A Cl dopant on a C site in rocksalt TaC in #225 (site fraction 1/16) was studied in DFT-LDA, where its DOS near E$_{F}$ (about ±0.4 eV) equals 0.305 states/eV per atom.
Within PBEsol+D3, a two-dimensional (2D) nanosheet of BiSbI$_{6}$ in #146 (1 layer thick) is found to have an IP of 6.00 eV.
A neutral N interstitial in In3GaAl2N6 in P1 (24-atom cell) was studied in r2SCAN meta-GGA, where its largest atomic shift in the host crystal equals 0.654 Å.
A two-dimensional (2D) nanosheet of Bi$_{2}$Sb$_{2}$Se$_{3}$Te$_{3}$ in #8 (1 layer thick) was studied in r²SCAN+D3(BJ) (remark: doubtful), where its electron affinity (EA) equals 4.75 eV.
the CdSnSb$_{2}$(11$\bar{2}$0) surface in #160 (slab thickness = 4.7 Å) was studied in DFT (PBE), where its electron affinity (EA) equals 4.21 eV.
Within MACE-MPA-0+D3(BJ) (machine-learned potential), Ga4Te2SeS in Cm is found to have a VRH shear modulus G of 17.69 GPa, a Hill-averaged Young's modulus of 44.61 GPa, a largest normal-mode wavenumber at the simulation cell's Brillouin-zone center of 274.9 1/cm and an isotropic Poisson ratio (VRH) of 0.261.
Within DFT (PBE), EuAg$_{4}$Au in #65 is found to have a magnetic moment of 1.19 μB per atom.
Within DFT-LDA, CoNi$_{4}$Si$_{5}$ in #65 is found to have a DOS near E$_{F}$ (about ±0.4 eV) of 0.358 states/eV per atom.
Within DFT-LDA, BAl3P4 in Cc is found to have an E$_{f}$ of -0.42 eV per atom.
Within DFT (PBEsol), the PtSeTe(11$\bar{2}$0) surface in #156 (slab thickness = 9.8 Å) is found to have a surface energy σ of 0.95 J m⁻².
the ordered Si$_{0.5}$Ge$_{0.5}$(11$\bar{2}$0) surface in #166 (7.9 Å layer with hydrogen surface passivation) was studied in DFT (PBEsol), where its calculated band-gap energy equals 1.11 eV. When Si0.5Ge0.5 (alloy, amorphous) is measured, the optical gap is 1.45 eV (film, hydrogenated a-Si,Ge:H, about 50 at.% Ge, glow discharge, Tauc plot).
Within WC, gamma′-Ni$_{3}$Ga is found to have a magnetic moment of 0.19 μB per atom. Measurements on Ni3Ga (Pm-3m) find a saturation moment per atom of 0.029 μB (doped with 0.1 at.% Fe; printed per Fe atom, magnetization).
the GeSi$_{2}$N$_{4}$(010) surface in #11 (slab thickness = 4.4 Å) was studied in PBE+D3(BJ) (remark: doubtful: it includes the strain energy of another functional's geometry), where its surface energy σ equals 2.83 J m⁻².
Within DFT (PBEsol), a W dopant on a Ti site in TiH in #225 (site fraction 1/16) is found to have a DOS near E$_{F}$ (about ±0.4 eV) of 0.815 states/eV per atom.
A C dopant on a N site in ScTaN$_{2}$ in #194 (site fraction 1/16) was studied in r2SCAN meta-GGA, where its energy of substitution equals 2.13 eV.
Within DFT (PBE), the (001) surface of CoPd in Fd-3m (5.6 Å film) is found to have a magnetic moment of 1.16 μB per atom.
the MnFePdNi(100) surface in #40 (slab thickness = 8.6 Å) was studied in DFT (PBE), where its magnetic moment equals 2.00 μB per atom.
Within WC, the FeCoNi(100) surface in #107 (slab thickness = 3.7 Å) is found to have a work function Φ of 3.94 eV.
the Ni$_{2}$In$_{3}$(0001) surface in #164 (slab thickness = 16.1 Å) was studied in DFT (PBE), where its work function Φ equals 4.16 eV.
A neutral Ag-on-Al antisite (next to 4 Ag and 8 Al) in AgAl$_{3}$ in #65 (simulation box of 32 atoms) was studied in SCAN, where its DOS near E$_{F}$ (about ±0.4 eV) equals 0.342 states/eV per atom.
VW$_{2}$Si$_{6}$ in #71 was studied in DFT (PBE), where its DOS near E$_{F}$ (about ±0.2 eV) equals 0.295 states/eV per atom.
Within HSE06 hybrid DFT, Br substituting for Cl in hexagonal LaCl3 in P63/m (1 in 18) is found to have a calculated max. energy gap near E$_{F}$ of 5.491 eV and a calculated energy of the lowest unoccupied state relative to the highest occupied state of 5.491 eV. In the lab, undoped LaCl3 (P63/m) shows an optical gap of 6.53 eV (10 K, luminescence excitation spectrum).
Y$_{2}$ScAlO$_{6}$ in #187 was studied in MACE-MPA-0 (machine-learned potential), where its second-order elastic constant C$_{44}$ equals 95.81 GPa, its isotropic Poisson ratio (VRH) equals 0.309, its polycrystalline longitudinal sound velocity equals 7.323 km s⁻¹, its S-wave velocity of the polycrystalline material equals 3.852 km s⁻¹ and its Debye temperature from elastic constants equals 545.6 K.
Within PET-OMat-S (machine-learned potential), Mg$_{2}$HgZn$_{2}$Te$_{5}$ in #160 is found to have a VRH shear modulus G of 14.62 GPa, a Hill-averaged Young's modulus of 38.67 GPa, a second-order elastic constant C$_{11}$ of 58.38 GPa, a second-order elastic constant C$_{12}$ of 25.73 GPa, a second-order elastic constant C$_{13}$ of 22.83 GPa and a second-order elastic constant C$_{33}$ of 67.19 GPa.
A Bi dopant on a Ge site in Ca$_{3}$GeO in #74 (site fraction 1/6) was studied in vdW-DF-cx (remark: doubtful: it includes the strain energy of another functional's geometry), where its energy of substitution equals -0.06 eV.
Within DFT (PBE), the PtInGa(110) surface in #216 (slab thickness = 6.6 Å) (remark: doubtful) is found to have a DOS near E$_{F}$ (about ±0.2 eV) of 0.635 states/eV per atom.
Within HSE06 hybrid DFT, the TiGe$_{2}$O$_{6}$(001) surface in #5 (slab thickness = 5.9 Å) is found to have a calculated minimum direct band gap of 4.501 eV.
Within DFT (PBE), the FeCo$_{2}$Pt$_{3}$(010) surface in #12 (slab thickness = 3.8 Å) is found to have an avg. NN distance r$_{NN}$ of 2.509 Å, a distance between the top and bottom atomic planes of the slab of 1.903 Å and a minimum distance between any two atoms of 2.450 Å.
Within PET-OMAD-S (machine-learned potential), Cd4SSe3 in Cm is found to have an E$_{f}$ of -0.58 eV per atom.
Within optB88-vdW, the neutral Hf vacancy in FeB-type HfSi (Hf-rich case, periodic cell with 32 atoms) (remark: doubtful: it includes the strain energy of another functional's geometry) is found to have an E$_{f}$ of 3.25 eV.
Within DFT (PBEsol), the Au$_{6}$Ag(001) surface in #12 (slab thickness = 19.1 Å) (remark: doubtful: the k-mesh, or the interpolation on it, may be too coarse) is found to have a DOS near E$_{F}$ (about ±0.2 eV) of 0.264 states/eV per atom.
Neutral interstitial O in c-In$_{2}$O$_{3}$ (simulation box of 40 atoms) was studied in DFT (PBE), where its largest atomic shift in the host crystal equals 0.526 Å.